Formula  Space group  Case  Method  Calculated band gap [eV]  experiment
W4SO7  R3  -  vdW-DF2  0.00  -
FeRhPd2  P4/mmm  -  PBEsol+DMFT  0.00  -
Cu2HgSnSeTe3  Ama2  -  HSE06  0.26  -
FeCaPbN2  C2/m  -  HSE06  0.00  -
β-HgS  F-43m  +1.5% biaxial strain in the (001) plane  HSE06  0.33  HgS (F-43m): optical gap = 0.54 eV (film, absorption edge from transmission and reflection)
Ga2In2PSb3  P3m1  -  HSE12s  0.00  -
CuGePSe  R3m  (10-10) in-plane biaxial strain of +0.75%  PBEsol  0.00  -
MoLi2Na2O4  C2/m  -  N12  0.00  -
RhPtCuAl6  P4mm  -  PBEsol  0.00  -
CrAs2  Pnn2  at 5 GPa  HSE06  0.00  -
OsCl4  Cmmm  -  HSE06  1.99  -
SrAu2Ga2  P4/nmm  -  LDA  0.00  -
Sn2CuNi8Pd  P3m1  -  mBEEF  0.00  -
Sn2CsBr5  I4/mcm  -  PBE0-1/3  4.36  optical gap = 3.3 eV (powder, diffuse reflectance)
YCoIn5  P4/mmm  -  HSE06  0.00  -
LiNbO3-type TiZnO3  -  -  MS-PBEl  3.28  TiZnO3 (R-3): band gap = 3.1 eV
Al6Cu5  Immm  -  HSE06  0.00  -
CrScO4  I4_1/amd  ISPIN = 1  HSE06  0.00  -
CrMoSb4  Cm  -  HISS  0.00  -
ordered InTe0.5Se0.5  Fmmm  (010) in-plane biaxial strain of -0.75%  GW (G0W0@HSE06)  0.54  -
AgSbS2  Pnma  -  PBEsol+D3  1.18  AgSbS2 (phase not stated): band gap = 1.72 eV
Cu2Co7Y3  R-3m  -  r2SCAN  0.00  -
Zn2Ge2PAs3  P1  -1% uniaxial deformation along [100]  r2SCAN  0.00  -
Hg6PbZnS8  Pm  -  M05  1.88  -